Compound, Symmetry, Case, expt., Method, Remark, Result
cubic TaNbMo2, No. 225, -, -, PBEsol, -, mean density of states in a window of roughly ±0.2 eV centred on E_F 0.583 states/eV per atom; Fermi velocity averaged over the Fermi surface 8.119 10⁵ m/s; G_H 91.09 GPa; Hill Young's modulus E_H 242.7 GPa; C11 409.1 GPa; C12 156.5 GPa
tetragonal RbN3 (rubidium azide), No. 123, at 4 GPa, -, SCAN, -, mean atomic volume 16.7 Å³/atom
trigonal SrGaSiH, No. 156, +1% biaxial strain in the (0001) plane, unstrained SrGaSiH (P3m1): volume 19.00 Å³/atom (diffraction), r2SCAN+D3(BJ), -, mean atomic volume 18.7 Å³/atom
BaAu5, P6/mmm, -, volume 21.23 Å³/atom (diffraction), r2SCAN, -, mean atomic volume 22.2 Å³/atom
trigonal BAlN2, No. 156, -, -, LDA, -, computed electronic band gap 4.05 eV
Cs3Sb, P63/mmc, -, -, LDA, -, mean atomic volume 49.3 Å³/atom
TaHfC2, P-3m1, -, -, PBE, without LO-TO splitting, ω_max(Γ) 631 cm^-1
hcp magnesium, -, +3% biaxial strain in the (10-10) plane, "unstrained Mg (HCP, P63/mmc): density 1.74 g/cm³ (298 K); unstrained Mg (hcp, P63/mmc): a = 3.21, c = 5.21 Å (298 K)", PBEsol, -, unit cell dimension c 5.293 Å; mass per unit volume 1.738 g/cm3; mean NN distance 3.139 Å; minimum distance from Mg to its nearest neighbors 3.139 Å; maximum first-shell Mg–neighbour separation r_max 3.277 Å; relative change in the (10-10) interplanar spacing -2.823 %
cubic zinc sulphide, -, -0.5% uniaxial strain along [111], "unstrained ZnS (cubic, F-43m): density 4.08 g/cm³; unstrained ZnS (sphalerite, F-43m): a = 5.406 Å (synthetic)", PBEsol, -, cell length a 5.354 Å; mass per unit volume 4.217 g/cm3; mean NN distance 2.316 Å; minimum distance from Zn to its nearest neighbors 2.316 Å; maximum first-shell Zn–neighbour separation r_max 2.319 Å; mean transverse normal strain 0.123 %
rhombohedral MgZnSe2, No. 166, +3.38% shear strain between [11-20] and [0001], -, PBEsol, -, "computed direct gap E_g,dir 0.628 eV"
full-Heusler ScPt2Sn, -, -, volume 17.28 Å³/atom (diffraction), PET-OMat-S (machine-learned potential), -, mean atomic volume 18.1 Å³/atom
trigonal HfMoN, No. 156, -, -, PBEsol, -, K_0 239 GPa